First-principles data

When ordered Bi₂Te₂.₅S₀.₅ (#166) is calculated with r²SCAN+rVV10, the ΔHf is -0.30 eV atom⁻¹. When LaOF (F-43m) is calculated with DFT-r2SCAN, the ΔHf is -4.11 eV atom⁻¹. Experiment gives LaOF (R-3m) a formation enthalpy of -4.184 eV/atom (powder, 298 K, oxide melt drop solution calorimetry). We ran DFT-r2SCAN on InZn₂LiTe₄ (#63) and found that its ΔHf is -0.62 eV atom⁻¹. When Ti₂Cu₇NaSe₈ (#115) is calculated with DFT-r2SCAN, the ΔHf is -0.68 eV atom⁻¹. We ran DFT-r2SCAN on TaBO4 (I41/a) and found that its ΔHf is -2.72 eV atom⁻¹. When germanium oxide (#122) is calculated with DFT-r2SCAN, the ΔHf is -1.75 eV atom⁻¹. In the lab, GeO2 (phase not stated) shows a formation enthalpy of -580 kJ/mol (298 K). We ran DFT-r2SCAN on LiZr3TaN6 (Fdd2) and found that its ΔHf is -1.51 eV atom⁻¹. When TiScH₄ (#166) is calculated with rev-vdW-DF2, the ΔHf is -0.60 eV atom⁻¹.